Compound	Symmetry	System	Theory	Remark	Theoretical band gap E$_{g}$ [eV]	observed
Ag$_{2}$Ca$_{2}$Ge$_{2}$La	-	(11$\bar{2}$0) thin film, about 11 Å thick (on the ordered crystal's own axes), with Li for the outermost Ag	HSE06	-	0.00	-
AgPt(10$\bar{1}$1)	#166	4.8 Å film	HSE06	-	0.00	-
AsSeCl	P21/m	-	GW (G₀W₀@PBEsol)	-	1.52	-
Co$_{4}$NiRu$_{3}$	#115	-	SOGGA	-	0.00	-
AlGaInP$_{3}$	#9	-	HSE06	-	2.30	-
Al$_{3}$Rh$_{2}$Ti	#123	-	PBEsol	-	0.00	-
CaCo$_{4}$Sn$_{6}$	-	(001) thin film, about 9 Å thick (on the ordered crystal's own axes), with Pb for the outermost Sn	HSE12s	-	0.00	-
F$_{2}$O$_{6}$P$_{2}$Zr	#164	-	HSE06+D3	-	6.09	-
MgSc$_{2}$Zn(110)	#123	4.7 Å film	HSE06	-	0.00	-
In3Al2N4As	R3m	(11-20) surface, 3.5 Å film	SCAN+rVV10	-	1.76	-
SSe$_{4}$Sr$_{5}$(100)	#139	6.5 Å film	HISS	-	2.14	-
B$_{4}$ScV	#191	-	HSE06	-	0.00	-
GeS$_{2}$SiY$_{4}$(100)	#119	11.3 Å film	r2SCAN	-	0.00	-
Ga$_{4}$Mg$_{2}$Y(100)	#15	8.1 Å film	HSE06	-	0.00	-
BiS$_{3}$Sc(100)	#11	12.2 Å film	HISS+SOC	-	1.35	-
CdMgSTe(11$\bar{2}$0)	#160	4.3 Å film	N12	-	2.69	-
Cd$_{3}$Mg$_{2}$Se$_{2}$Te$_{3}$	#22	-	HSE06	-	1.98	-
In$_{6}$PSb$_{5}$	#12	-	HSE06	-	0.00	-
HOSeY	#11	-	LDA	-	1.99	-
Cd$_{2}$Mn$_{3}$O$_{8}$	#12	-	r2SCAN	not the ground state	1.76	-
chalcopyrite copper gallium telluride(110)	-	4.2 Å film	HSE06	-	2.04	bulk CuGaTe2 (I-42d): band gap 1.2 eV
Co$_{2}$NiRb$_{2}$S$_{4}$	#69	-	HSE06	-	1.99	-
Au$_{2}$La	-	(110) thin film, about 8 Å thick	PBEsol	-	0.00	-
AsCaHMn	#129	-	PBEsol	-	0.00	-